Task: estimate the HSE06 result for the (100) surface of phi-AgIn2 (space group I4/mcm) (6.8 Å film) (remark: doubtful: it includes the strain energy of another functional's geometry).
Answer: surface energy 0.57 J/m²

Task: estimate the GFN1-xTB (tight binding) result for Zr_Nb (site 3 of 3) in 4H-niobium(IV) selenide (substituted fraction x = 1/12).
Answer: density of states within about 0.4 eV of the Fermi level 1.026 states/eV per atom

Q: What does r2SCAN give for V_In[0] (site 3 of 3) in Pd4AuIn3 (space group No. 123) (32-atom supercell)?
A: The mean outward shift of the defect site's first shell of neighbours is 0.038 Å and the largest shift of a host atom is 0.111 Å.

Q: What does PBEsol give for Ga substituting for Ge (4-fold site) in Sr2Au4Ge3As (space group C222) (1 in 9)?
A: The density of states within about 0.4 eV of the Fermi level is 0.380 states/eV per atom.

Task: estimate the HSE06 result for Li3CeBi2 (space group C2/m).
Answer: net magnetic moment 0.17 μB per atom

Q: What does r2SCAN give for CuBO2 (110) (space group No. 122) (12.2 Å slab)?
A: The surface energy is 0.53 J/m².

Task: estimate the PBEsol result for ReGaSi (space group No. 129).
Answer: volume 13.5 Å³ per atom

Task: estimate the PBEsol result for V_N[0] in Hf2CN (space group No. 160) (vs. pure elements, 28 atoms/cell).
Answer: formation energy 4.28 eV

Task: estimate the SevenNet-0+D3(BJ) (machine-learned potential) result for K4H3F (space group No. 139).
Answer: volume 20.7 Å³ per atom

Q: What does AM05 give for Ag_Pd[0] (next to 2 Ag and 10 Pd) in Pd7Ag (space group No. 225) (32-atom supercell)?
A: The density of states within about 0.4 eV of the Fermi level is 1.364 states/eV per atom.

Task: estimate the PBE0 result for Se_O in alpha-silver aluminum oxide (substituted fraction x = 1/26) (remark: doubtful: the cell isn't fully relaxed).
Answer: calculated widest gap near the Fermi level 3.333 eV and calculated gap between filled and empty levels 3.333 eV
As measured, undoped AgAlO2 (3-layer polytype, R-3m) has a band gap of 3.2 eV (powder, diffuse reflectance).

Q: What does LDA give for ordered Ba0.5Sr0.5MnF6 (space group No. 166) (remark: doubtful: it includes the strain energy of another functional's geometry)?
A: The formation energy is -3.18 eV per atom.

Task: estimate the PBEsol result for NaRhSe2 (11-20) (space group No. 166) (5.7 Å slab).
Answer: calculated band gap 0.00 eV

Q: What does LDA give for a sheet of Hf4ZrSe10 (space group C2/m) (2 layers)?
A: The ionization potential is 5.73 eV.

Task: estimate the r2SCAN result for the (10-10) surface of Ta6Mo (space group R-3) (10.5 Å film).
Answer: mean distance to the nearest neighbour 2.733 Å, distance between the film's outermost nuclei 9.773 Å and shortest distance between two atoms 2.674 Å

Q: What does PBEsol+DMFT give for a neutral Pt vacancy (site 1 of 4) in TiPt9Pd2 (space group P4/mmm) (24-atom cell)?
A: The largest lasting moment of a d shell in the paramagnet is 0.062 μB and the largest instantaneous moment of a d shell is 1.526 μB.

Q: What does HSE06 give for V_Ca[0] (14-fold site) in Ca5Zn2Sb (space group No. 69) (32-atom supercell)?
A: The density of states within about 0.4 eV of the Fermi level is 0.697 states/eV per atom.

Q: What does r2SCAN+rVV10+SOC give for Sn substituting for Si in BaAu2SiSe4 (space group I222) (1 in 4) (remark: doubtful: it includes the strain energy of another functional's geometry)?
A: The substitution energy is 0.37 eV.

Q: What does PET-OMat-S (machine-learned potential) give for In_Zn (4-fold site) in CaZn3Al (space group No. 107) (substituted fraction x = 1/15)?
A: The substitution energy is 0.05 eV.

Q: What does HSE06 give for BaIrSbO6 (space group P312)?
A: The hole mass (harmonic mean over directions) is 2.239 m_e and the largest spin moment on one atom is 1.035 μB.

Q: What does EV93 give for ordered LaGaTeSe0.5S0.5 (space group No. 6)?
A: The hole mass (harmonic mean over directions) is 0.367 m_e.

Q: What does rev-vdW-DF2 give for the (100) surface of Ca4BiTe2Br (space group I4/mmm) (9.4 Å film) (remark: doubtful: it includes the strain energy of another functional's geometry)?
A: The surface energy is 0.46 J/m².

Task: estimate the r2SCAN-L result for Ca4Pd3AuAl4Ge4 (space group No. 160) (remark: doubtful: it includes the strain energy of another functional's geometry).
Answer: formation energy -0.58 eV per atom

Q: What does LDA give for Ta_Nb in NbMo7 (space group No. 166) (substituted fraction x = 1/4) (remark: doubtful: it includes the strain energy of another functional's geometry)?
A: The substitution energy is -0.15 eV.

Task: estimate the r2SCAN result for Hf2MoPd (110) (space group No. 225) (4.6 Å slab).
Answer: mean distance to the nearest neighbour 2.685 Å, distance between the film's outermost nuclei 2.178 Å and shortest distance between two atoms 2.670 Å

Task: estimate the PBEsol result for Nb5S4 (101) (space group No. 87) (6.2 Å slab).
Answer: density of states within about 0.2 eV of the Fermi level 0.616 states/eV per atom

Task: estimate the r2SCAN result for Zn substituting for Ga in Ga2Se2Te (space group I41md) (1 in 16).
Answer: lattice constant a 7.326 Å, lattice constant c 10.85 Å, mean distance from the doped site to its 4 nearest neighbours 2.518 Å and change in volume per atom -0.227 %

Q: What does HSE06 give for V_Y[0] in YAsTe (space group No. 129) (vs. pure elements, 48 atoms/cell) (remark: doubtful: it includes the strain energy of another functional's geometry)?
A: The formation energy is 5.66 eV.

Q: What does PBEsol give for LaAu2ZnAl2 (space group No. 164)?
A: The bulk modulus is 97 GPa.

Q: What does PBEsol give for inverse spinel copper(II) gallate (space group No. 74)?
A: The largest spin moment on one atom is 0.627 μB.

Q: What does rVV10 give for a sheet of Sn2InSbSe5 (space group No. 36) (2L)?
A: The electron affinity is 3.94 eV.

Task: estimate the r2SCAN+SOC result for Ag5ZnP (space group No. 123).
Answer: density of states within about 0.4 eV of the Fermi level 0.307 states/eV per atom